Simulation summary

Q: What does vdW-DF-C09 give for β′-NbRu (under 10 GPa)?
A: The ⟨v_F⟩ is 4.865 10⁵ m/s.

Task: estimate the DFT-LDA result for CoFeO6Sr2 (space group Fm-3m).
Answer: unit cell dimension a 7.474 angstrom, mass per unit volume 6.141 g/cm³ and mean nearest-neighbour distance 2.020 angstrom

Q: What does DFT (PBE) give for BGaP2 (space group P-4m2)?
A: The bulk elastic modulus is 109 GPa.

Task: estimate the DFT (PBEsol) result for Ga8P3As5 (space group R3m).
Answer: computed minimum direct band gap 0.764 eV

Task: estimate the DFT (PBEsol) result for Al2MgS2Se2 (space group I41md) ((001) in-plane biaxial strain of +1.2%).
Answer: computed minimum direct band gap 1.614 eV

Q: What does PET-MAD-S 1.6 (machine-learned potential) give for TaW3 (space group Ama2)?
A: The lowest zone-center optical phonon frequency (negative if imaginary) is 104.2 1/cm.

Q: What does DFT (PBE) give for GeO4Si (space group Cmmm) ((001) in-plane biaxial strain of +1.5%)?
A: The longest center-to-vertex distance in the O coordination polyhedron is 1.994 angstrom and the lattice strain Δd/d_0 of the (001) planes is -0.810 %.

Task: estimate the DFT (PBE) result for sodium aluminum molybdate (space group P2).
Answer: mean atomic volume 11 Å3/atom
When NaAlMo2O8 (C2/c) is measured, the volume is 14.07 Å³/atom (diffraction).

Q: What does DFT (PBEsol) give for MnNi (space group R-3m) (remark: not the ground state; doubtful)?
A: The DOS within ~0.2 eV of E_F is 1.639 states/eV per atom and the ⟨v_F⟩ is 2.799 10⁵ m/s.

Q: What does DFT (r2SCAN) give for O8SiSnZn4 (space group F-43m) (under +1.2% shear between [110] and [001])?
A: The computed band gap is 2.0 eV.

Task: estimate the DFT (PBE) result for AlLi3 (space group I4/mmm).
Answer: mean atomic volume 17 Å3/atom

Task: estimate the GFN1-xTB (tight binding) result for tungsten triselenide (space group P-421m) (remark: doubtful: it relaxed to a cell whose proportions differ from the given one's by over 8%).
Answer: mean atomic volume 33 Å3/atom

Q: What does DFT (r2SCAN) give for La2RuVO6 (space group P4/mmm) (at 7.5 GPa) (remark: doubtful)?
A: The DOS within ~0.2 eV of E_F is 0.371 states/eV per atom, the spin polarisation in the vicinity of the Fermi level is 90.09 % and the largest local magnetic moment (spin contribution) is 1.470 μB.

Task: estimate the DFT (PBEsol) result for PbSnSTe (space group R3m) (remark: doubtful: the gap is so narrow that the bands may be inverted).
Answer: hole effective mass m_h* harmonically averaged over directions 0.099 m0

Task: estimate the HSEsol result for Sr3NBi (space group Pm-3m).
Answer: computed band gap 0.9 eV
When Sr3NBi (Pm-3m) is measured, the band gap is 0.89 eV (powder, diffuse reflectance).

Q: What does MACE-MPA-0 (machine-learned potential) give for ScPb2AsO6 (space group P4/mmm)?
A: The elastic stiffness constant C44 is 53.38 GPa, the Voigt-Reuss-Hill Poisson ratio ν_VRH is 0.292, the v_L (polycrystal) is 5.288 km/s, the polycrystalline transverse sound velocity is 2.864 km/s and the Debye temperature (elastic) is 403.9 K.